| crystal | symmetry | method | remark | result | experiment |
|---|---|---|---|---|---|
| LiAgCl2 | P4/mmm | PET-OMat-S (machine-learned potential) | - | arithmetic mean of the Voigt and Reuss shear moduli 11.29 GPa; Hill-averaged Young's modulus 30.59 GPa; single-crystal elastic constant C11 51.10 GPa; single-crystal elastic constant C12 25.43 GPa; single-crystal elastic constant C13 28.23 GPa; single-crystal elastic constant C33 50.14 GPa | - |
| AlAs | Pa-3 | r2SCAN meta-GGA | - | arithmetic mean of the Voigt and Reuss shear moduli 50.77 GPa; Hill-averaged Young's modulus 123.8 GPa; single-crystal elastic constant C11 138.6 GPa; single-crystal elastic constant C12 41.15 GPa; single-crystal elastic constant C44 52.18 GPa | AlAs (F-43m): shear modulus = 44 GPa, Young's modulus = 116 GPa |
| Bi2O3 | Fd-3m | r2SCAN+D3(BJ) | - | arithmetic mean of the Voigt and Reuss shear moduli 21.88 GPa; Hill-averaged Young's modulus 55.78 GPa; single-crystal elastic constant C11 64.75 GPa; single-crystal elastic constant C12 29.50 GPa; single-crystal elastic constant C44 25.29 GPa | Bi2O3 (β (tetragonal)): Young's modulus = 90 GPa (490 nm film on fused quartz, (021) oriented, nanoindentation) |
| IrCo4Si10 | I4/mmm | GFN1-xTB (tight binding) | - | arithmetic mean of the Voigt and Reuss shear moduli 39.47 GPa; Hill-averaged Young's modulus 109.8 GPa; single-crystal elastic constant C11 224.8 GPa; single-crystal elastic constant C12 125.9 GPa; single-crystal elastic constant C13 153.0 GPa; single-crystal elastic constant C33 191.6 GPa | - |
| rutile HfO2 | P42/mnm | SevenNet-0 (machine-learned potential) | - | arithmetic mean of the Voigt and Reuss shear moduli 93.65 GPa; Hill-averaged Young's modulus 242.1 GPa; single-crystal elastic constant C11 245.7 GPa; single-crystal elastic constant C12 164.3 GPa; single-crystal elastic constant C13 137.5 GPa; single-crystal elastic constant C33 408.3 GPa | HfO2 (P21/c): shear modulus = 109.2 GPa (powder, sonic resonance at room temperature); HfO2 (monoclinic, P21/c): Young's modulus = 246 GPa (ceramic, 298 K) |
| ordered CuIn0.5Ga0.5O2 | P-3m1 | MACE-MPA-0 (machine-learned potential) | - | arithmetic mean of the Voigt and Reuss shear moduli 43.81 GPa; Hill-averaged Young's modulus 118.1 GPa; single-crystal elastic constant C11 176.9 GPa; single-crystal elastic constant C12 83.61 GPa; single-crystal elastic constant C13 87.25 GPa; single-crystal elastic constant C33 336.9 GPa | - |
| KLaSn2O6 | P4/mmm | SevenNet-0+D3(BJ) (machine-learned potential) | - | arithmetic mean of the Voigt and Reuss shear moduli 75.32 GPa; Hill-averaged Young's modulus 192.1 GPa; single-crystal elastic constant C11 252.9 GPa; single-crystal elastic constant C12 72.34 GPa; single-crystal elastic constant C13 89.43 GPa; single-crystal elastic constant C33 275.2 GPa | - |
| Mn6FeNi7 | P4/mmm | SevenNet-0 (machine-learned potential) | doubtful: it relaxed to a cell whose proportions differ from the given one's by over 8% | arithmetic mean of the Voigt and Reuss shear moduli 30.61 GPa; Hill-averaged Young's modulus 85.49 GPa; single-crystal elastic constant C11 154.6 GPa; single-crystal elastic constant C12 123.0 GPa; single-crystal elastic constant C13 133.3 GPa; single-crystal elastic constant C33 147.9 GPa | - |
| Co2Ag2AlP | P3m1 | SevenNet-l3i5 (machine-learned potential) | - | arithmetic mean of the Voigt and Reuss shear moduli 26.86 GPa; Hill-averaged Young's modulus 73.14 GPa; single-crystal elastic constant C11 170.7 GPa; single-crystal elastic constant C12 90.21 GPa; single-crystal elastic constant C13 73.00 GPa; single-crystal elastic constant C33 77.36 GPa | - |
| TiMoCN | R3m | MACE-MPA-0 (machine-learned potential) | - | arithmetic mean of the Voigt and Reuss shear moduli 102.2 GPa; Hill-averaged Young's modulus 270.2 GPa; single-crystal elastic constant C11 425.4 GPa; single-crystal elastic constant C12 225.9 GPa; single-crystal elastic constant C13 160.7 GPa; single-crystal elastic constant C33 356.0 GPa | - |
| In5N2As3 | C2 | PET-OMat-S+D3(BJ) (machine-learned potential) | - | arithmetic mean of the Voigt and Reuss shear moduli 31.68 GPa; Hill-averaged Young's modulus 83.14 GPa; isotropic Poisson ratio (VRH) 0.312; HV (empirical estimate) 4.784 GPa; vL (polycrystal) 4.354 km s⁻¹; speed of sound (shear waves, polycrystal) 2.276 km s⁻¹ | - |
| ScCu2GaO4 | P-3m1 | SevenNet-l3i5+D3(BJ) (machine-learned potential) | - | arithmetic mean of the Voigt and Reuss shear moduli 46.62 GPa; Hill-averaged Young's modulus 127.1 GPa; single-crystal elastic constant C11 203.0 GPa; single-crystal elastic constant C12 86.95 GPa; single-crystal elastic constant C13 115.4 GPa; single-crystal elastic constant C33 460.7 GPa | - |